Calculations on GeWO5 (space group P21/c) with r²SCAN+rVV10 yield an atomic volume of 10.7 A^3/atom. With r2SCAN, we obtain for Na4MgTi4Te9 (space group P3m1) an atomic volume of 27.7 A^3/atom. With r2SCAN, we obtain for Ti2TaVN6 (space group C2/m) an atomic volume of 13.0 A^3/atom. With r2SCAN, we obtain for ZnAl2SiO6 (space group Imma) an atomic volume of 9.4 A^3/atom. With r2SCAN, we obtain for Pt2Al3Si (space group R3m) an atomic volume of 16.7 A^3/atom. With r²SCAN+rVV10, we obtain for Zr5Bi2As (space group Pnma) (no spin) an atomic volume of 22.2 A^3/atom. With r²SCAN+rVV10, we obtain for IrWSe5 (space group P-1) an atomic volume of 20.9 A^3/atom. Calculations on SrMg4O5 (space group P21/m) with r2SCAN yield an atomic volume of 11.6 A^3/atom. With r²SCAN+rVV10, we obtain for BiInWSe5 (space group P21/c) an atomic volume of 25.5 A^3/atom. With r2SCAN, we obtain for CsInO2 (space group Pbca) an atomic volume of 21.1 A^3/atom. With r2SCAN, we obtain for V3In2Sn5 (space group Amm2) an atomic volume of 25.1 A^3/atom. Calculations on CoWBO6 (space group P212121) with r²SCAN+U yield an atomic volume of 11.3 A^3/atom. Calculations on Ca5VP4 (space group P2_1/m) with r2SCAN yield an atomic volume of 23.0 A^3/atom. With r2SCAN, we obtain for TiFeIr2 (space group Fm-3m) an atomic volume of 14.1 A^3/atom. With r²SCAN+U, we obtain for CrWO4 (space group I4_1md) an atomic volume of 10.7 A^3/atom. With r²SCAN+rVV10, we obtain for CuPtMo2S6 (space group P-3m1) an atomic volume of 17.4 A^3/atom. With r²SCAN+U, we obtain for NaSr2CrF8 (space group P2_1/c) an atomic volume of 13.8 A^3/atom. As measured, it has a volume of 13.91 Å³/atom (diffraction). With r²SCAN+rVV10, we obtain for In5BiSe (space group P2_1/m) an atomic volume of 28.4 A^3/atom. With r2SCAN, we obtain for ZnGaN2 (space group P-3m1) an atomic volume of 12.9 A^3/atom. With r2SCAN, we obtain for TiGeRuO6 (space group C222_1) an atomic volume of 10.9 A^3/atom. With r²SCAN+U+rVV10, we obtain for MnSnVO6 (space group P2_1) an atomic volume of 10.7 A^3/atom. Calculations on AlSn2Se5F (space group C2/m) with r²SCAN+rVV10 yield an atomic volume of 24.7 A^3/atom. With r2SCAN, we obtain for Cs3Fe2Br9 (space group R-3c) an atomic volume of 34.0 A^3/atom. When Cs3Fe2Br9 (P63/mmc) is measured, the volume is 32.70 Å³/atom (299 K, diffraction). With r2SCAN, we obtain for CuIn3Si2 (space group P1) an atomic volume of 21.9 A^3/atom. Calculations on TcClF3 (space group Imm2) with r²SCAN+rVV10 yield an atomic volume of 15.3 A^3/atom. With HSEsol, we obtain for Ir2WO6 (space group P4_2/mnm) an atomic volume of 10.6 A^3/atom. Calculations on CaIr2O5 (space group Cmc2_1) with r2SCAN yield an atomic volume of 11.4 A^3/atom. With r²SCAN+rVV10, we obtain for PbAu2O3(O2) (space group P-1) an atomic volume of 14.0 A^3/atom. Calculations on GdZrO4 (space group P-1) with r2SCAN yield an atomic volume of 12.3 A^3/atom. With r²SCAN+rVV10, we obtain for PbTiO4 (space group P2_12_12) an atomic volume of 11.8 A^3/atom. Calculations on Mg2MnSnO6 (space group R3) with r²SCAN+U+rVV10 yield an atomic volume of 10.4 A^3/atom. Calculations on Sc4MgSi2 (space group P4/mmm) with r2SCAN yield an atomic volume of 20.3 A^3/atom.